Calculated properties

Task: estimate the r²SCAN result for an isolated Cu solute atom in orthorhombic FeVB6 (Pmn2_1, No. 31).
Answer: enthalpy of dissolution per Cu atom 1.26 eV, Cu solution enthalpy at saturation 1.26 eV, change in supercell volume due to one Cu atom 1.5 Å3 and excess of the dissolution enthalpy at saturation over its element-referenced value 0.00 eV

Task: estimate the r²SCAN result for CsRbMg2P2 (P4/nmm).
Answer: atomic volume 28.0 Å³/atom

Task: estimate the r²SCAN result for the (110) surface of Ni3Al2 (I4/mmm) (remark: on (110), nearest to Al and Ni).
Answer: kinetic barrier to dissociation of surface-bound H2O with the r2SCAN meta-GGA 0.54 eV, r2SCAN saddle-point energy for H2O dissociation -0.02 eV and final-state energy for H2O dissociation onto adjacent sites (r2SCAN) -1.18 eV

Task: estimate the r2SCAN+rVV10 result for monoclinic AlSCl7 (Pc, No. 7).
Answer: net spin moment 0.00 μB/atom

Task: estimate the r²SCAN result for the neutral v_Sn defect in rhombohedral Sn26Pd27Ti25 (R3, No. 146).
Answer: net moment change per monovacancy (ΔM_vac) 0.51 μ_B

Q: What does r2SCAN with the RPA's correction give for a neutral C vacancy in HfTi3C4 (R-3m)?
A: The formation energy of a neutral vacancy of the highest-electronegativity element, including the random phase approximation correction is 0.89 eV.

Q: What does HSE06 give for triclinic Mo2TiZrO10 (P-1, No. 2)?
A: The calculated band gap Eg is 3.42 eV.

Task: estimate the r2SCAN+rVV10 result for orthorhombic Cd7WAs16 (I222, No. 23).
Answer: ρ 6.20 g/cc, E_hull (compound itself excluded from the hull) 152 meV atom⁻¹ and cohesive energy of the solid 2.75 eV per atom

Q: What does a hybrid's calculation of manganese's light (HSE06 ΔSCF on r2SCAN+U's structure, scaled to measurement) give for MgBe2F6 (C2)?
A: The Eem(Mn²⁺) is 2.46 eV.

Task: estimate the the study of a defect (r2SCAN, against HSE06's band edges) result for the He_i defect in X2-Sc2SiO5.
Answer: defect formation enthalpy at mid-gap EF under the growth conditions most favourable to the defect 0.75 eV and interstitial formation energy at mid-gap (elemental reference) 0.75 eV

Task: estimate the r²SCAN result for monoclinic AlPt2Ba2 (C2/c, No. 15).
Answer: ρ 8.77 g/cc, cohesive energy of the solid 4.66 eV per atom and DOS(EF) 0.247 per eV per atom

Task: estimate the r²SCAN result for cubic Al2Ta3C (P4_132, No. 213).
Answer: shear modulus of elasticity 134 GPa and tensile modulus 334 GPa

Q: What does r²SCAN give for the monoclinic W3HgBi4O16(100) surface (Cc, No. 9) (on: cation)?
A: The E_ads(H2O) on a metal or metalloid ion is -1.08 eV, the E_ads(NH3) on a metal or metalloid ion is -1.28 eV and the cation-site adsorption energy of H2O relative to that of NH3 is 0.19 eV.

Q: What does r²SCAN give for triclinic OsTi7Ga8O28 (P1, No. 1)?
A: The shear modulus of elasticity is 35 GPa and the tensile modulus is 95 GPa.

Q: What does HSE06 give for RaMo6O12 (I4/m)?
A: The ρ is 7.20 g/cc.

Q: What does r2SCAN+rVV10 give for orthorhombic SnSe2 (Pnma, No. 62)?
A: The ρ is 5.84 g/cc, the E_hull (compound itself excluded from the hull) is 27 meV atom⁻¹ and the cohesive energy of the solid is 3.37 eV per atom.
Experimentally, SnSe2 (P-3m1) has a cohesive energy of 3.03 eV per atom (heats of formation). Experimentally, SnSe2 (trigonal, P-3m1) has a density of 6.01 g/cm³.

Q: What does r²SCAN give for tetragonal CdNa2SiSe4 (P-42_1m, No. 113)?
A: The formation enthalpy is -0.91 eV per atom.

Task: estimate the HSE06 result for orthorhombic MgPH (Ama2, No. 40).
Answer: Nv*K* for holes (HSE06) 1.6, hole mass mh along the lowest-mass direction with the HSE06 hybrid functional 0.24 m₀, HSE06 hole effective mass along the heaviest direction 1.32 m₀, min[E_VB1(k) − E_VB2(k)] for the top two valence bands near the VBM (HSE06) 0.69 eV, assured hole Fermi surface complexity factor (HSE06) 1.6 and assured hole density-of-states effective mass (HSE06) 0.72 m₀

Q: What does r²SCAN give for rhombohedral MoTi4Sc3N8 (R-3m, No. 166)?
A: The site magnetic moment (max.) is 0.65 μ_B, the magnetization is 0.04 T, the magnitude of the spin polarization at the Fermi level is 12 % and the lowest energy among non-FM spin configurations, referenced to FM is 16 meV per magnetic atom.

Q: What does r2SCAN+rVV10 give for orthorhombic TiO2 (Pmmn, No. 59)?
A: The energy gain on self-trapping of an excess electron is 0.15 eV, the energy of the self-trapped electron level below the conduction band edge is 0.58 eV and the energy level below the CBM of an electron self-trapped on Ti is 0.58 eV.

Q: What does r²SCAN give for monoclinic SnAl2F8 (P2/c, No. 13)?
A: The net spin moment is 0.00 μB/atom.

Task: estimate the r²SCAN result for La2NdCuAl2O9 (Imma).
Answer: atomic volume 11.0 Å³/atom

Q: What does r²SCAN give for tetragonal AlGaNbGe (I-4m2, No. 119)?
A: The net spin moment is 0.00 μB/atom.

Q: What does r²SCAN give for orthorhombic VSi2 (Cmcm, No. 63)?
A: The ρ is 4.63 g/cc, the E_hull (compound itself excluded from the hull) is 185 meV atom⁻¹, the cohesive energy of the solid is 4.95 eV per atom and the DOS(EF) is 0.22 per eV per atom.
In experiments on VSi2 (CrSi2 type, P6222), the density is 4.71 g/cm³ (X-ray density).

Q: What does r2SCAN+U give for tetragonal Ca8Mo7O32As (P-4, No. 81)?
A: The calculated band gap Eg is 0.00 eV.

Task: estimate the r2SCAN+rVV10 result for GdAg12Cd5AlSn5Te12Se12 (C2).
Answer: shear modulus of elasticity 12 GPa and tensile modulus 34 GPa

Q: What does r²SCAN give for tetragonal BiSr2 (I-42d, No. 122)?
A: The net spin moment is 0.00 μB/atom.

Task: estimate the r2SCAN+rVV10 result for orthorhombic BiO4N (Aem2, No. 39) (NM calculation).
Answer: ρ 6.08 g/cc and cohesive energy of the solid 3.89 eV per atom
Experiment gives BiO4N (phase not stated) a density of 4.93 g/cm³ (298 K).

Task: estimate the r2SCAN+rVV10 result for triclinic W4V5Bi4TlO32 (P1, No. 1).
Answer: atomic volume 12.6 Å³/atom

Q: What does r²SCAN give for tetragonal Ga4ZnBeIr6 (P4mm, No. 99)?
A: The net spin moment is 0.00 μB/atom.

Task: estimate the r²SCAN result for monoclinic CrAl2La3O9 (C2, No. 5).
Answer: ρ 6.60 g/cc, E_hull (compound itself excluded from the hull) 7 meV atom⁻¹ and cohesive energy of the solid 6.67 eV per atom

Q: What does r²SCAN give for monoclinic TiTlKO3 (P2_1/m, No. 11)?
A: The ρ is 5.46 g/cc, the E_hull (compound itself excluded from the hull) is 28 meV atom⁻¹ and the cohesive energy of the solid is 5.03 eV per atom.